Computed values

1. δ-WN (P-6m2): PBE c13 259.4 GPa, c33 694.2 GPa, c44 110.3 GPa
2. Ta3Sb (Pm-3n): PBEsol atomic volume 18.0 Å³ per atom; vs experiment: volume 18.24 Å³/atom (diffraction)
3. CaSnO2 (P4mm): SevenNet-l3i5+D3(BJ) (machine-learned potential) formation energy per atom -2.02 eV per atom
4. Na2ZnSiO4 (C2221): r²SCAN atomic volume 12.6 Å³ per atom; vs experiment: Na2ZnSiO4 (Pc): volume 12.51 Å³/atom (diffraction)
5. Ni3Fe (Fm-3m): r²SCAN Fermi-surface average of vF 2.618 10⁵ m/s, highest spin moment of any atom 3.097 μ_B; vs experiment: Ni3Fe (Pm-3m): ordered moment 3 μB (for Fe, ordered alloy, approximate value, neutron scattering)
6. Cu2MnTiS4 (I-42m): MACE-MPA-0 (machine-learned potential) (remark: not the ground state) formation energy per atom -0.72 eV per atom
7. MgZn2O3 (P63mc): SevenNet-l3i5 (machine-learned potential) atomic volume 12.3 Å³ per atom
8. TaWCr2P4 (Amm2): AM05 atomic volume 13.3 Å³ per atom
9. Rb3K3Ag2O2 (Pmmm): r²SCAN (remark: doubtful) electron band mass 0.36 m_e
10. WO3 (P4/nmm): PBE atomic volume 14.3 Å³ per atom; vs experiment: volume 13.83 Å³/atom (diffraction)
11. Hf2TaNi2Si3 (Cm): TPSS computed bandgap 0.00 eV
12. TiRuTe (F-43m), +1.5% biaxial strain in the (111) plane: r²SCAN a 6.138 Å, ρ_calc 7.949 g/cm³, average nearest-neighbor distance 2.613 Å, shortest Ru–neighbor distance in the first coordination shell 2.598 Å, largest Ru–ligand distance in the first coordination shell 2.677 Å, strain component in the direction normal to (111) -1.466 %
13. TiRu2IrO8 (Cmm2): PET-OMat-S (machine-learned potential) minimum optical phonon frequency ω_min at the Γ point (imaginary modes negative) 109.4 cm^-1
14. CdHgPBr (Pmm2), +1.5% strain along [010], no Poisson relaxation: MACE-MPA-0 (machine-learned potential) minimum optical phonon frequency ω_min at the Γ point (imaginary modes negative) 48.06 cm^-1
15. LiNbBr3 (P63/mmc): PBEsol c11 33.62 GPa, c12 33.35 GPa, c13 10.57 GPa, c33 53.81 GPa, c44 -1.27 GPa
16. corundum-type Ti2O3 (R-3c), +1% uniaxial strain along [11-20]: PBE atomic volume 10.6 Å³ per atom; vs experiment: unstrained Ti2O3 (R-3c): volume 10.53 Å³/atom (diffraction)
17. CsGd2Ag3Te5 (Cmcm): PBE+U formation energy per atom -1.08 eV per atom
18. GaNbO4 (P-4m2): PBEsol ρ_calc 6.181 g/cm³, average nearest-neighbor distance 1.925 Å, a 3.407 Å, cell length c 5.246 Å, average nearest-neighbor distance at the 4-coordinate Ga site 1.944 Å
19. SrZrSe3 (P63/mmc), under 1.5 GPa: PBEsol atomic volume 25.5 Å³ per atom
20. Pb2In2Se5 (P-3m1), in the Pb2Bi2Se5 lattice: HSE06 computed lowest direct bandgap 0.834 eV
21. hcp Mg, -1.2% equibiaxial strain in (11-20): PBE atomic volume 22.5 Å³ per atom; vs experiment: unstrained Mg (P63/mmc): volume 23.79 Å³/atom (diffraction)
22. NiAs-type PtSb (P63/mmc), +1% biaxial strain in the (11-20) plane: LDA (VWN) mean density of states in a window of roughly ±0.2 eV centred on EF 0.497 states/eV per atom
23. TiN (Fm-3m), on the lattice of HfN: LDA (remark: without LO-TO splitting) highest Γ-point phonon frequency 335 cm^-1
24. NiMn (R-3m), +3% (0001) biaxial strain, out-of-plane dimension fixed: MACE-MPA-0 (machine-learned potential) strain energy 10.75 meV atom⁻¹, average in-plane normal stress (+ tensile, − compressive) 4.483 GPa